Computed values

GGA-PBEsol run on RbCdSb (P4/nmm), +2.4% biaxial strain in the (001) plane, other dimensions held (remark: without LO-TO splitting) finished: highest optical phonon frequency at Γ = 133 cm⁻¹
GGA-PBEsol run on TaTi3Zn2Si2 (Cmme) finished: DOS within ~0.4 eV of EF = 0.645 states/eV per atom, configurational energy (Fmm2 ordering taken as zero) = -4.241 meV atom⁻¹
GGA-PBEsol run on Ga2AlSb3 (P3m1) finished: cell volume per atom = 28.7 Å3/atom
PET-OMAD-S (machine-learned potential) run on ReO3-type tungstic oxide, -0.5% equibiaxial strain in (001) (remark: without LO-TO splitting) finished: highest optical phonon frequency at Γ = 603 cm⁻¹
WC run on NiCuSn3 (P3m1) finished: calculated bandgap energy = 0.00 eV
LDA run on In2GaN2As (P3m1) finished: DOS within ~0.2 eV of EF = 0.197 states/eV per atom
GGA-PBE run on Ga2Al3As4Sb (R3m), +1.2% equibiaxial strain in (10-10) finished: energy difference ΔE with respect to the unstrained lattice = 2.606 meV atom⁻¹, half-trace of the in-plane stress tensor (compression negative) = 1.433 GPa
GGA-PBEsol run on Mn2Fe3 (Fmmm), -2.4% [010] uniaxial strain finished: cell volume per atom = 10.6 Å3/atom
GFN1-xTB (tight binding) run on SnSiGe2 (P3m1), +0.8% equibiaxial strain in (0001) finished: cell volume per atom = 25.8 Å3/atom
GGA-PBEsol run on AgCl (P63mc) finished: cell volume per atom = 25.4 Å3/atom; vs experiment: AgCl (Fm-3m): volume 21.33 Å³/atom (diffraction)
GGA-PBEsol run on B2NP (R3m), +1.6% biaxial strain in the (11-20) plane, other dimensions held finished: average nearest-neighbor distance ⟨dNN⟩ = 1.697 Å, shortest center-to-vertex distance in the P coordination polyhedron = 1.860 Å, longest P bond length in the first coordination shell = 1.994 Å
HSE run on BiSbI6, atomically thin sheet finished: calculated bandgap energy = 2.91 eV
GFN1-xTB (tight binding) run on Ga5AlN6 (P31m), +0.75% equibiaxial strain in (0001) finished: energy difference ΔE with respect to the unstrained lattice = 0.977 meV atom⁻¹, half-trace of the in-plane stress tensor (compression negative) = 1.584 GPa
PET-MAD-S 1.6 (machine-learned potential) run on LiZnPSe4 (I-4), lattice parameters set to LiZnPS4 values (remark: without LO-TO splitting) finished: highest optical phonon frequency at Γ = 456 cm⁻¹
LDA run on PbSn4SeTe4 (I4/mmm), +2% biaxial strain in the (001) plane finished: energy difference ΔE with respect to the unstrained lattice = 9.967 meV atom⁻¹, half-trace of the in-plane stress tensor (compression negative) = 2.534 GPa
PET-OMat-S (machine-learned potential) run on lutetium orthotantalate (LuTaO4) (P-4m2) finished: lowest Γ-point phonon frequency excluding acoustic modes (imaginary reported as negative) = -145.2 cm⁻¹
WC run on fcc aluminium finished: cell volume per atom = 16.1 Å3/atom; vs experiment: volume 16.41 Å³/atom (diffraction)
MACE-MPA-0 (machine-learned potential) run on Zr2Ta3C5 (C2/m), (001) biaxial strain, ε∥ = +2.25%, ε⊥ = 0 finished: energy difference ΔE with respect to the unstrained lattice = 29.22 meV atom⁻¹, half-trace of the in-plane stress tensor (compression negative) = 16.65 GPa
GGA-PBE run on VP2 (C2/m) (remark: doubtful) finished: DOS within ~0.2 eV of EF = 0.156 states/eV per atom
GGA-PBEsol run on Ag2GaAlO4 (C2/m) finished: ΔHf = -1.56 eV/atom
r²SCAN run on KScHf2O6 (Amm2) finished: lattice parameter a = 8.135 Å, lattice constant b = 5.659 Å, cell length c = 5.918 Å, volumetric mass density = 6.546 g/cm3, average nearest-neighbor distance ⟨dNN⟩ = 2.085 Å, shortest center-to-vertex distance in the Sc coordination polyhedron = 1.968 Å
GGA-PBE run on CsCuO (Cmcm) finished: cell volume per atom = 27.5 Å3/atom; vs experiment: volume 25.60 Å³/atom (diffraction)
rev-vdW-DF2 run on Zr2TiMoTe8 (P2/m) finished: DOS within ~0.4 eV of EF = 0.585 states/eV per atom
GGA-PBEsol run on Li4BaN2 (I4_1/amd), -0.5% equibiaxial strain in (110) finished: effective mass of electrons = 0.29 m₀